First-principles data

RbHgCl3 (Pm-3m)
functional: r²SCAN
theoretical band gap: 0.00 eV

rhombohedral graphite (C) (R-3m), +1.5% biaxial strain in the (0001) plane
functional: LDA (VWN)
theoretical band gap: 0.00 eV
observed: unstrained C (phase not stated): band gap 5.5 eV (293 K, insulating carbon)

CaBi3 (Pm-3m)
functional: LDA
theoretical band gap: 0.00 eV
observed: band gap 0 eV (a metal, no gap)

cubic LiMgIn₂ (F-43m), at 6 GPa
functional: GGA-PBE
theoretical band gap: 0.00 eV

orthorhombic GeSi₂O₆ (C222)
functional: GGA-PBE
theoretical band gap: 4.68 eV

InGa2P3 (Imm2), +1% biaxial strain in the (001) plane
functional: GW (G0W0@PBE)
theoretical band gap: 1.98 eV

tetragonal ZrTiO₄ (P4/mmm)
functional: PBE+D3(BJ)-ATM
theoretical band gap: 1.40 eV
observed: ZrTiO4 (alloy, Pbcn): band gap 3.65 eV (diffuse reflectance at room temperature)

Ruddlesden-Popper Sr₂ZrO₄ (I4/mmm)
functional: RPBE
theoretical band gap: 3.20 eV

rhombohedral Ca₂Cd₃Si (R-3m)
functional: GGA-PBE
theoretical band gap: 0.00 eV

cubic K₃SbS₄ (I-43m)
functional: GGA-PBEsol
theoretical band gap: 2.15 eV

monoclinic Si₂CO₆ (C2), -2.4% uniaxial strain along [010]
functional: GGA-PBE
theoretical band gap: 6.60 eV

monoclinic W₄S₅Te₃ (Pm)
functional: HSE06@PBE
theoretical band gap: 0.75 eV